tetragonal strontium manganese trioxide [I4/mcm] was studied in DFT (PBEsol), where its cell volume per atom equals 10.7 A^3/atom. When SrMnO3 (P63/mmc) is measured, the volume is 11.64 Å³/atom (diffraction).
Within DFT (PBE), orthorhombic Pt3Cd3In2 [Pmm2] (-1% uniaxial deformation along [010]) is found to have a cell volume per atom of 18.9 A^3/atom.
Within PET-OMAD-S (machine-learned potential), CsCl-type ruthenium monoaluminide (-4.5% uniaxial deformation along [001]) is found to have a cell volume per atom of 13.0 A^3/atom. In the lab, unstrained RuAl (Pm-3m) shows a volume of 13.39 Å³/atom (diffraction).
spinel cadmium aluminum oxide (+1.6% uniaxial deformation along [001]) was studied in DFT-LDA, where its cell volume per atom equals 10.3 A^3/atom.
Within PET-OMat-S (machine-learned potential), dhcp Al [P63/mmc] (+3% biaxial strain in the (0001) plane) is found to have a cell volume per atom of 16.9 A^3/atom. Experiment gives unstrained Al (Fm-3m) a volume of 16.60 Å³/atom (diffraction).
Re2Si [I4/mmm] was studied in DFT (PBE), where its cell volume per atom equals 13.7 A^3/atom.
fluorite-type PtSn2 was studied in DFT-LDA, where its cell volume per atom equals 22.1 A^3/atom. In experiments on PtSn2 (Fm-3m), the volume is 22.19 Å³/atom (diffraction).
Within PET-OMAD-S (machine-learned potential), w-boron nitride is found to have a cell volume per atom of 5.9 A^3/atom. Measurements on BN (F-43m) find a volume of 5.91 Å³/atom (diffraction).
rhombohedral Ga2PAs [R3m] was studied in DFT (PBEsol), where its cell volume per atom equals 21.3 A^3/atom.
Within DFT (PBE), cubic zinc telluride [F-43m] is found to have a cell volume per atom of 29.9 A^3/atom. Measurements on ZnTe (F-43m) find a volume of 28.08 Å³/atom (diffraction).
Within PBE+U, cubic Sr2NiAsO6 [Fm-3m] is found to have a cell volume per atom of 12.0 A^3/atom.
tetragonal TaCo2Al [P4/mmm] (magnetic moments reversed on every other (100) plane) was studied in DFT (PBEsol), where its cell volume per atom equals 12.7 A^3/atom.
rutile titanium(IV) oxide [P42/mnm] was studied in LDA+U, where its cell volume per atom equals 10.5 A^3/atom. In experiments on it, the volume is 10.40 Å³/atom (diffraction).
NdS [Fm-3m] (+2.4% uniaxial strain along [001]) was studied in DFT (PBE), where its cell volume per atom equals 24.7 A^3/atom. When unstrained NdS (Fm-3m) is measured, the volume is 22.92 Å³/atom (diffraction).
rhombohedral ZrV6N7 [R-3] was studied in PET-OMat-S (machine-learned potential), where its cell volume per atom equals 9.4 A^3/atom.
Within GFN1-xTB (tight binding), cubic NaAg3I4 [P-43m] (+1.5% biaxial strain parallel to (001)) is found to have a cell volume per atom of 37.1 A^3/atom.
tetragonal Ga4AlPAs4 [I-4m2] was studied in SevenNet-l3i5 (machine-learned potential), where its cell volume per atom equals 23.1 A^3/atom.
Within PET-OMat-S (machine-learned potential), rhombohedral ScBi2FeO6 [R3] (+0.5% biaxial strain parallel to (0001)) is found to have a cell volume per atom of 13.6 A^3/atom.
Within rev-vdW-DF2, orthorhombic ScBN2 [Amm2] is found to have a cell volume per atom of 9.7 A^3/atom.
orthorhombic TiGeSi [Fdd2] (3 GPa) was studied in PET-OMAD-S (machine-learned potential), where its cell volume per atom equals 14.3 A^3/atom.
tetragonal Pb2TiHfO6 [P4mm] was studied in vdW-DF-C09, where its cell volume per atom equals 13.2 A^3/atom.
Within PET-OMAD-S (machine-learned potential), PtPdZn2 [Pmmm] is found to have a cell volume per atom of 13.8 A^3/atom.
Within AM05, tetragonal GeNi2O4 [I-42m] is found to have a cell volume per atom of 12.6 A^3/atom.
CdZnO2 [R-3m] (at 12 GPa) was studied in DFT-LDA, where its cell volume per atom equals 10.4 A^3/atom.
Within PBE+D3(BJ), tetragonal CaCuSnO4 [I4mm] is found to have a cell volume per atom of 12.1 A^3/atom.
zircon-type scandium(III) phosphate [I41/amd] (-1% biaxial strain parallel to (001)) was studied in DFT-LDA, where its cell volume per atom equals 9.9 A^3/atom. As measured, unstrained ScPO4 (I41/amd) has a volume of 10.50 Å³/atom (diffraction).
Within PET-MAD-S 1.6+D3(BJ) (machine-learned potential), pyrochlore lanthanum dititanate [Fd-3m] (+1% biaxial strain parallel to (110)) is found to have a cell volume per atom of 12.9 A^3/atom. In the lab, unstrained La2Ti2O7 (P21) shows a volume of 12.65 Å³/atom (diffraction).
Within SevenNet-l3i5+D3(BJ) (machine-learned potential), NaVO2 [R-3m] (remark: not the ground state) is found to have a cell volume per atom of 10.7 A^3/atom.
Within DFT (PBEsol), trigonal CoCuIn [P3m1] is found to have a cell volume per atom of 14.0 A^3/atom.
trigonal InSc2N3 [P-3m1] was studied in DFT (PBE), where its cell volume per atom equals 12.0 A^3/atom.
Within revPBE+D3(BJ), SbSeS [C2/m] (at 1 GPa) is found to have a cell volume per atom of 22.9 A^3/atom.
orthorhombic RbVCrO6 [Imma] (6 GPa) was studied in PET-OMat-S (machine-learned potential), where its cell volume per atom equals 12.9 A^3/atom.